Formula; Symmetry; System; lab value; Method; Remark; Result
ordered Cd0.25Zn0.75S0.875Se0.125; No. 156; -; -; PET-OMAD-S (machine-learned potential); -; "elastic constant C44 22.18 GPa; Poisson's ratio (Hill average) 0.327; longitudinal speed of sound in a polycrystal 4.789 km/s; transverse speed of sound in a polycrystal 2.427 km/s; elastic Debye temperature 293.9 K"
CuMgO6Zn4; No. 156; on the lattice of MgCdZn4O6; -; PBE; doubtful; "density of states within about 0.4 eV of the Fermi level 0.256 states/eV per atom; spin polarisation near the Fermi level -35.76 %"
O6SnSr2Zr; No. 127; -; -; r2SCAN; doubtful: it includes the strain energy of another functional's geometry; energy relative to the I4/m order 9.929 meV/atom
HfTaSe2Te2; -; sheet, +2% uniaxial strain along a shortest lattice vector; -; PBE; doubtful; work function 4.39 eV
Al8Cu2IrNi5; No. 65; -; -; PET-OMat-S (machine-learned potential); -; formation energy -0.58 eV per atom
Mo2Si6W; No. 21; -0.8% uniaxial strain along [010]; -; PET-OMAD-S+D3(BJ) (machine-learned potential); -; "energy relative to the unstrained cell 0.954 meV/atom; uniaxial stress, positive in tension -3.091 GPa"
C2SiTi; No. 156; -; -; PBEsol; -; lowest optical phonon at the zone centre (negative if imaginary) 200.3 cm⁻¹
PdPtS2Se2; -; nanosheet, +1.6% biaxial strain in its plane; -; PBE; -; "hole mass (harmonic mean over directions) 1.576 m_e; energy relative to the unstrained cell 5.205 meV/atom; mean in-plane stress, positive in tension 2.116 N/m"
indium monoiodide; No. 194; -; InI (Cmcm): volume = 37.35 Å³/atom (diffraction); SCAN; -; volume 53.0 Å³ per atom
tetragonal lead titanium oxide; -; -0.8% biaxial strain in the (001) plane; unstrained PbTiO3 (tetragonal, P4mm): highest zone-centre phonon = 794 cm⁻¹ (single crystal, A1(LO3) mode, Raman); PBEsol; without LO-TO splitting; highest zone-center phonon 683 cm⁻¹
Co9NbTaTi; No. 99; -; -; MS2; -; density of states within about 0.4 eV of the Fermi level 0.625 states/eV per atom
BaNi2P2; No. 139; -1% biaxial strain in the (001) plane; -; PBEsol; -; "density of states within about 0.2 eV of the Fermi level 0.740 states/eV per atom; energy relative to the unstrained cell 1.459 meV/atom; mean in-plane stress, positive in tension -1.061 GPa"
AlAs2Ga2Sb; No. 44; -; -; GW (G0W0@PBEsol); -; calculated band gap 1.18 eV
β′-AgZn; Pm-3m; -; volume = 15.72 Å³/atom (diffraction); PBEsol; -; volume 15.2 Å³ per atom
8H-zinc(II) sulfide; No. 186; -; ZnS (F-43m): static permittivity = 8.9 (300 K, oscillator fit to infrared reflectivity); PBE; -; static dielectric constant 9.3
ordered Hf0.5Zr0.5GeO4; No. 38; on the lattice of HfZrTi2O8; -; SCAN; -; electron effective mass 0.25 electron masses
L12 MnPt3; -; spins ferromagnetic; MnPt3 (Cu3Au type, Pm-3m): ordered moment = 3.6 μB (for Mn, 77 K, atomically ordered); PBEsol; -; "density of states within about 0.4 eV of the Fermi level 0.829 states/eV per atom; spin polarisation near the Fermi level 31.21 %; largest spin moment on one atom 3.804 μB"
Al2BiMnO6; No. 146; -; -; r2SCAN; -; magnetic moment 0.40 μB per atom
Co2Pd2SiGe; P-6m2; -; -; PBE; "not the ground state; doubtful"; volume 13.3 Å³ per atom
orthorhombic SiS2; Ibam; at 2 GPa; -; PBE+D3(BJ); -; hole mass (harmonic mean over directions) 1.181 m_e
ScBN2; P3m1; -; -; PBEsol; -; hole mass (harmonic mean over directions) 0.983 m_e
InGaAl2O6; Cm; -; -; HSE06@PBE; -; calculated band gap 4.24 eV
Ba2FeNbO6; P4/mmm; +3% uniaxial strain along [100]; -; CHGNet 0.3.0 (machine-learned potential); not the ground state; "energy relative to the unstrained cell 6.920 meV/atom; uniaxial stress, positive in tension 5.210 GPa"
defect chalcopyrite zinc indium selenide; -; +2% biaxial strain in the (001) plane; -; PBEsol; -; strain normal to the (001) plane -2.098 %